Néel temperature, by material and method

Li2GeVO5 (P4/nmm)
- experiment: 2.1 K
- calculated, r2SCAN+U: 1.4 K

GdAlO3 perovskite
- experiment: 3.89 K (magnetic susceptibility)
- experiment: 3.87 K
- experiment: 4 K (perovskite type)
- calculated, DFT (r2SCAN): 6.9 K

β-CsCoO2
- experiment: 423.7 K (by muon-spin relaxation)
- calculated, DFT (r2SCAN): 379 K

RbVF3 (Pm-3m)
- experiment: 130 K (cubic perovskite)
- calculated, r2SCAN+U+rVV10 fit to orders, Monte Carlo: 98 K
- calculated, r2SCAN+U: 90 K

manganosite (MnO)
- experiment: 122 K (susceptibility maximum)
- calculated, r2SCAN+U fit to orders, Monte Carlo: 94 K
- calculated, DFT (r2SCAN): 138 K

hexagonal Gd2O2S
- experiment: 5.5 K (from the specific heat's peak, on a polycrystal)
- experiment: 5.2 K (ceramic, specific heat)
- calculated, DFT (r2SCAN): 5.8 K

YCrO3 (Pnma)
- experiment: 142 K (orthorhombic)
- experiment: 141.5 K (by magnetometry, on a single crystal)
- experiment: 139 K (powder, weak ferromagnetism below TN, low-field microwave absorption)
- calculated, r2SCAN+U: 71 K

CsMnCl3 (R-3m)
- experiment: 69 K (I, EPR and antiferromagnetic resonance)
- calculated, r2SCAN+U+rVV10: 57 K

La2Cu2O5 (Pbam)
- experiment: 120 K (by NMR and muon spin relaxation)
- calculated, DFT (r2SCAN): 246 K
- calculated, r2SCAN linear response, Monte Carlo: 245 K

perovskite YFeO3
- experiment: 643 K (Mössbauer spectroscopy)
- calculated, DFT (r2SCAN): 610 K

cubic SrMnO3
- experiment: 235 K (perovskite)
- experiment: 260 K (perovskite)
- calculated, r2SCAN+U fit to orders, Monte Carlo: 158 K
- calculated, r2SCAN+U+rVV10 fit to orders, Monte Carlo: 167 K

MnTiO3-II
- experiment: 24 K (II)
- calculated, r2SCAN+U: 26 K
- calculated, r2SCAN+U fit to orders, Monte Carlo: 19 K